We ran PBEsol+DMFT on CoPdSn4 [P4/mmm, tetragonal] and found that its long-time d-shell moment in the paramagnet (maximum over sites) is 0.157 μB, its largest equal-time local magnetic moment of any d shell is 1.365 μB and its quasiparticle mass enhancement factor m*/mb is 1.196.
We ran HSE06 on Nb2Pt [I4/mcm, tetragonal] (+1.6% biaxial strain parallel to (001)) and found that its lowest optical-branch frequency at the BZ center (negative for an imaginary mode) is 91.73 1/cm.
When LaLiAuAg [R3m, rhombohedral] (in the LaPdAuAg lattice) is calculated with r²SCAN, the density of electronic states g(E) within roughly 0.2 eV on either side of the Fermi level is 0.877 states/eV per atom, the avg. Fermi velocity vF is 2.670 10⁵ m/s, the direction-averaged Drude plasma frequency is 2.999 eV, the intraband plasma energy for polarisation parallel to the basal plane is 3.249 eV, the ωp ∥ c is 2.425 eV and the mean ρ0 × λ over crystal directions is 18.08 10⁻¹⁶ Ω m².
We ran r²SCAN on CsRb2TaSe4 [I-42m, tetragonal] (in the CsRb2TaPo4 lattice) and found that its ε∞ (isotropic average) is 3.100, its long-wavelength index of refraction (isotropic average) is 1.761 and its birefringence (ne − no) is 0.012.
We ran PBEsol on CaHfO3 [Imma, orthorhombic] (remark: without LO-TO splitting) and found that its highest optical phonon frequency at Γ is 812 1/cm.
When WMoSn [I4/mmm] is calculated with AM05, the density of electronic states g(E) within roughly 0.2 eV on either side of the Fermi level is 0.334 states/eV per atom.
We ran r²SCAN on Ba2Ca2Zn2BiAs3 [Cm, monoclinic] and found that its harmonic mean of the directional hole effective masses is 0.260 mₑ, its largest normal-mode wavenumber at the simulation cell's Brillouin-zone center is 228.5 1/cm and its excess enthalpy over a mechanical mixture of Cmc21 BaCaZnBi2 and Cmc21 BaCaZnAs2 is 27.67 meV atom⁻¹.
When AlSb [P63/mmc, hexagonal] (+2% biaxial strain parallel to (0001), zero out-of-plane strain) is calculated with PBEsol (remark: without LO-TO splitting), the highest optical phonon frequency at Γ is 281 1/cm. Experiment gives unstrained AlSb (F-43m) a highest zone-centre phonon of 319 cm⁻¹ (infrared reststrahlen reflectivity).
We ran r²SCAN+rVV10+SOC on Zr3Au2Cd [P4/mmm, tetragonal] (in the Zr3Au2In lattice) and found that its density of electronic states g(E) within roughly 0.2 eV on either side of the Fermi level is 1.064 states/eV per atom.
When SiBr4 [I-42m, tetragonal] (at 1 GPa) is calculated with LDA, the computed bandgap is 3.6 eV.
When Sn4TiS4Se6 [P3m1] (+2.25% biaxial strain in the (0001) plane, other dimensions held) is calculated with LDA (remark: doubtful: the gap is so narrow that the bands may be crossed or inverted), the computed minimum direct band gap is 0.201 eV.
When MgGeN2 [I-42d] is calculated with B3PW91, the mean atomic volume is 12 Å^3/atom.